DFT results

DFT-LDA predicts that MnNi (R-3m) (biaxially strained by -3% in the (0001) plane) has a mean atomic volume of 9.6 Å³/atom. In the lab, unstrained MnNi (P4/mmm) shows a volume of 11.89 Å³/atom (diffraction).

GGA-PBE predicts that monoclinic TaBiBa2O6 has a mean atomic volume of 16.1 Å³/atom.

GGA-PBE gives TiNbN2 (P3m1) a mean atomic volume of 12.8 Å³/atom.

MACE-MPA-0 (machine-learned potential) predicts that Ni4GeSi3 (Pm) (-2% biaxial strain in the (001) plane) has a mean atomic volume of 12.2 Å³/atom.

PET-OMAD-S (machine-learned potential) predicts that CsSrBr3 (cesium strontium bromide) (Pnma) (uniaxial [010] strain of -2.25%) has a mean atomic volume of 39.1 Å³/atom.

DFT-LDA predicts that 3R-MoS2 (R3m) has a mean atomic volume of 16.9 Å³/atom. Experiment gives MoS2 (R3m) a volume of 17.68 Å³/atom (diffraction).

GGA-PBE gives γ-trisilicon tetranitride (Fd-3m) a mean atomic volume of 8.4 Å³/atom. In experiments on Si3N4 (P63/m), the volume is 10.39 Å³/atom (150 K, diffraction).

PET-MAD-S 1.6+D3(BJ) (machine-learned potential) gives Ga5InN6 (P31m) (biaxially strained by +1% in the (10-10) plane) a mean atomic volume of 12.0 Å³/atom.